Computed values

[rev-vdW-DF2] MoPtSe₃Te (Cm, monoclinic), 1.5 GPa: electronic density of states near the Fermi level (within about 0.2 eV) = 0.629 states/eV per atom
[r²SCAN] palmierite-type strontium orthovanadate, +2% biaxial strain in (101̄0), no Poisson relaxation (remark: doubtful): mh* (harmonic average over directions) = 2.179 mₑ
[r²SCAN] BaSrAgCuO4 (Pmmm): atomic volume = 15 Å^3/atom
[r²SCAN] C4H8N2S4 (C2/m) (remark: doubtful: it includes the strain energy of another functional's geometry): formation energy per atom = 0.0 eV atom⁻¹
[LDA] nickeline (nickel arsenide): min. optical phonon freq. at Γ (imag. as negative) = 119.9 cm^-1
[LDA+U] Ba₂Ag₂ZnO₂Te₂ (I4/mmm, tetragonal): atomic volume = 20 Å^3/atom
[MACE-MPA-0 (machine-learned potential)] Cd2SiTe4 (I-42m), on the lattice of Hg2SiTe4: VRH shear modulus G = 10.62 GPa, E_Hill = 27.10 GPa, C11 = 29.97 GPa, C12 = 10.66 GPa, C13 = 17.74 GPa, C33 = 30.71 GPa
[LDA] BaNa₂GeSSe₃ (P1, triclinic) (remark: doubtful: it includes the strain energy of another functional's geometry): formation energy per atom = -1.2 eV atom⁻¹
[PBEsol] L10 iron platinum (P4/mmm, tetragonal): atomic volume = 13 Å^3/atom; vs measured: volume = 13.70 Å³/atom (diffraction)
[HSE06] Sr2MgHg3 (Cm): atomic volume = 29 Å^3/atom
[r²SCAN] Zr₆FeGa₅ (Immm, orthorhombic) (remark: doubtful: it includes the strain energy of another functional's geometry): formation energy per atom = -0.5 eV atom⁻¹
[PBEsol] PuBr3 (P63/m): ρ = 7.149 g/cm^3, mean nearest-neighbour (NN) spacing = 2.975 Å, unit-cell parameter a = 7.794 Å, lattice constant c = 4.271 Å, average nearest-neighbor distance at the 3-coordinate Br site = 3.010 Å; vs measured: PuBr3 (orthorhombic, Cmcm): density = 6.69 g/cm³ (293 K)
[SCAN+rVV10] MnS5F (C2): calculated bandgap energy = 0.0 eV
[PET-OMat-S (machine-learned potential)] chromium nitride (CrN) (I4/mmm, tetragonal): atomic volume = 9 Å^3/atom; vs measured: CrN (Fm-3m): volume = 8.92 Å³/atom (diffraction)
[WC] CaGe₂Te₃ (Immm, orthorhombic) (remark: doubtful: it includes the strain energy of another functional's geometry): formation energy per atom = -0.6 eV atom⁻¹
[r²SCAN] Co2AlSi2 (P-3m1), -3% biaxial strain in the (0001) plane: electronic density of states near the Fermi level (within about 0.2 eV) = 0.251 states/eV per atom, strain energy = 28.22 meV per atom, average in-plane stress (tensile positive) = -12.90 GPa